Simulation summary

formula, space group, method, remark, ΔEf [eV per atom], experiment
In4IrZr5, P4/mmm, GGA-PBEsol, -, -0.5, -
Sn2AgCuPd4, P4/nmm, DFT-LDA, doubtful: it includes the strain energy of another functional's geometry, -0.4, -
KBiNb2O6, I-42m, GGA-PBEsol, -, -2.2, -
In2Zr3, R-3m, GGA-PBEsol, -, -0.3, -
Y2Mn3OsSi4, P-4m2, HSE06 hybrid DFT, doubtful, -0.6, -
GaB2NAs2, P3m1, HSE06 hybrid DFT, -, -0.2, -
MnIrCoPb, F-43m, GGA-PBEsol, -, 0.3, -
Sn2C, Fm-3m, PET-MAD-S 1.6 (machine-learned potential), -, 1.5, -
Al3Cu2Pt3Ir, Pmm2, TM, doubtful: it includes the strain energy of another functional's geometry, -0.1, -
LaBr3, P63/mmc, r2SCAN meta-GGA, -, -2.3, "LaBr3 (P63/m): formation enthalpy = -904.3 kJ/mol (298.15 K, quoted from Cordfunke and Konings' critical assessment)"
Pb2VLiO6, R3, HSE06 hybrid DFT, doubtful: it includes the strain energy of another functional's geometry, -1.6, -
ZnMgPI, Pmm2, DFT-LDA, doubtful: it includes the strain energy of another functional's geometry, -0.6, -
AlZr4CN4, Imm2, GGA-PBEsol, -, -1.5, -
Cu2GeSe3, Cmc21, GGA-PBEsol, -, -0.2, "Cu2GeSe3 (Cc): formation enthalpy = -173.9 kJ/mol (powder, 298 K, EMF with a solid Cu+ electrolyte)"
Ba5P2OSe, P4/mmm, HSE06 hybrid DFT, -, -1.7, -
Mg3YLu2Co2Au, Amm2, GGA-PBEsol, -, -0.3, -
IrFe2Mn3Si6, C2/m, DFT-LDA, doubtful: it includes the strain energy of another functional's geometry, -0.5, -
Tl5AlAu6Ba2, Pm, AM05, doubtful: it includes the strain energy of another functional's geometry, -0.3, -
ScInSe2, P4/mmm, PET-OMat-S (machine-learned potential), -, -0.9, -
WNb2TaSe8, P-6m2, rev-vdW-DF2, -, -0.8, -
AlZr3O, Cmcm, r2SCAN meta-GGA, -, -1.4, -
ZnAuAg3, C2/c, r2SCAN meta-GGA, -, -0.1, -
NiPbC2O6, R-3m, LAK, doubtful: it includes the strain energy of another functional's geometry, -1.6, -
GaPbInF6, P312, SCAN+rVV10, doubtful: it includes the strain energy of another functional's geometry, -2.5, -